r2SCAN+rVV10 predicts that rhombohedral graphite (carbon) (-1% uniaxial strain along [11-20]) has a cell volume per atom of 8.6 Å³/atom. Experiment gives unstrained C (R-3m) a volume of 8.74 Å³/atom (diffraction).

PET-MAD-S 1.6 (machine-learned potential) predicts that TaNb4W (space group C2/m) has a cell volume per atom of 17.8 Å³/atom.

MACE-MPA-0 (machine-learned potential) predicts that CsKCdO2 (space group C2/m) has a cell volume per atom of 24.7 Å³/atom.

MACE-MPA-0 (machine-learned potential) predicts that MgScIrPb (space group F-43m) has a cell volume per atom of 19.1 Å³/atom.

PBEsol predicts that CsRhTe2 (space group R-3m) has a cell volume per atom of 29.8 Å³/atom.

PBEsol gives V3Al (space group Cmmm) a cell volume per atom of 13.5 Å³/atom.

BEEF-vdW predicts that ferric oxide (Fe2O3) (space group R-3c) has a cell volume per atom of 8.9 Å³/atom. Measurements on it find a volume of 10.09 Å³/atom (diffraction).

mBEEF predicts that Cu3AsS4 (space group P-43m) (+3% biaxial strain in the (111) plane) has a cell volume per atom of 19.2 Å³/atom. When unstrained Cu3AsS4 (Pmn21) is measured, the volume is 18.37 Å³/atom (diffraction).